formula, symmetry, system, method, remark, result, experiment
Cs2BiSbO4, #5, C2 order with 33% unlike pairs, r2SCAN, doubtful: it includes the strain energy of another functional's geometry, heat of formation -1.58 eV/atom, -
LaBiTe3, #63, -, LDA, -, atomic volume 33.3 Å³/atom, -
SnIn2Se2Te2, -, sheet, LDA, doubtful, work function φ 5.35 eV, -
ordered Cd0.25Zn0.75S, #38, -, PBE+D4, -, lowest ω_opt(Γ) (< 0 if imaginary) -28.25 cm^-1, -
ordered Sn0.2Si0.8C, #156, -, PBEsol, -, m_e* 0.34 mₑ, -
Pb2HfZrO6, P4/mmm, -, r²SCAN+rVV10, doubtful, hole effective mass m_h* harmonically averaged over directions 0.497 mₑ, -
SrCaC2O6, #26, "+2.25% biaxial strain in the (001) plane, other dimensions held", r²SCAN+D4, doubtful, hole effective mass m_h* harmonically averaged over directions 4.064 mₑ, -
CuTe2Br, -, sheet, PBEsol, -, nearest-neighbor distance averaged over all atoms 2.472 Å; thickness between the outermost atoms 3.059 Å; lattice parameter along the a axis 5.136 Å; lattice constant b 8.103 Å; ⟨d⟩ from the Br site to its 2 NNs 2.433 Å, -
CoZnOS, #156, "+2.4% biaxial strain in the (0001) plane, other dimensions held", PBE, -, total magnetic moment per atom 0.75 Bohr magnetons per atom, -
D022 MoAl3, -, -, PBEsol, -, atomic volume 14.9 Å³/atom, MoAl3 (Cm): volume = 15.11 Å³/atom (diffraction)
ordered Ge0.5Sn0.5O2, #65, -, WC, -, "calculated direct gap E_g,dir 0.317 eV", -
Mg2SnO3, #71, -, PBE, -, heat of formation -1.92 eV/atom, -
Cu4PtNi2Al, #166, -, LDA, -, calculated VBM–CBM gap 0.00 eV, -
Pt6SiGe2, #174, -, PBEsol, -, calculated VBM–CBM gap 0.00 eV, -
Pb2BiTaO6, #38, +0.8% biaxial strain in the (001) plane, HSE06@PBE, -, "calculated direct gap E_g,dir 2.958 eV", -
Cd4Hg2STe5, #156, "+2% uniaxial strain along [0001], other dimensions held", PBE, -, nearest-neighbor distance averaged over all atoms 2.812 Å; shortest Cd–neighbor distance in the first coordination shell 2.585 Å; maximum distance from Cd to its first-shell neighbors 2.888 Å, -
Mg5S3Se2, R3m, -, PET-OMat-S (machine-learned potential), -, heat of formation -1.34 eV/atom, -
KSnAsCl2, #187, -, PET-OMat-S (machine-learned potential), -, lowest ω_opt(Γ) (< 0 if imaginary) -167.4 cm^-1, -
TiWO5, #26, -, PBEsol, -, "calculated direct gap E_g,dir 2.196 eV", -
Ru3Rh, #221, -, PET-OMat-S (machine-learned potential), without LO-TO splitting, top zone-centre optical mode 169 cm^-1, -
α-quartz SiO2, P3221, -, PBEsol, -, lowest ω_opt(Γ) (< 0 if imaginary) 121.5 cm^-1; average high-frequency dielectric constant 2.481, electronic permittivity = 2.4 (α-quartz)
AgCoNiAl3, #156, -, PET-OMat-S (machine-learned potential), without LO-TO splitting, top zone-centre optical mode 321 cm^-1, -
SrCuNiAs2, I-4m2, +2.25% biaxial strain in the (110) plane, PBEsol, -, lattice parameter along the a axis 4.140 Å; c-axis length 10.56 Å; ρ_calc 6.607 g/cc; nearest-neighbor distance averaged over all atoms 2.565 Å; shortest Ni–neighbor distance in the first coordination shell 2.407 Å; maximum distance from Ni to its first-shell neighbors 2.407 Å, -
hcp magnesium metal, #194, +1.5% biaxial strain in the (10-10) plane, PBEsol, -, atomic volume 22.7 Å³/atom, unstrained Mg (P63/mmc): volume = 23.79 Å³/atom (diffraction)